Calculations on Ba2LaRuO6 in P-1, No. 2 with vdW-DF-C09 (remark: not the ground state; doubtful: differences from other cells or methods may come from unequal k-meshes, smearings or other settings) yield a largest spin moment on one atom of 1.857 μB. As measured, Ba2LaRuO6 (P-1) has an ordered moment of 1.96 μB (powder, for Ru, neutron diffraction).

Calculations on AgBi2S3F in P2_1/m, No. 11 with r2SCAN yield a mean electron effective mass of 0.49 m_e.

With r2SCAN, we obtain for a neutral missing Ni atom in Y2CoNiB2N2 in P-4m2, No. 115 (periodic cell with 32 atoms) a density of states within about 0.4 eV of the Fermi level of 0.323 states/eV per atom.

Calculations on a Cd-for-Fe substitution (site 2 of 2) in 6H-BaFeO3 in P6_3/mmc, No. 194 (1/6 substitution) with BEEF-vdW yield a density of states within about 0.4 eV of the Fermi level of 0.273 states/eV per atom, a spin polarisation near the Fermi level of -37.09 %, a net spin moment of the cell of 17.58 μB and a largest spin moment on one atom of 3.606 μB.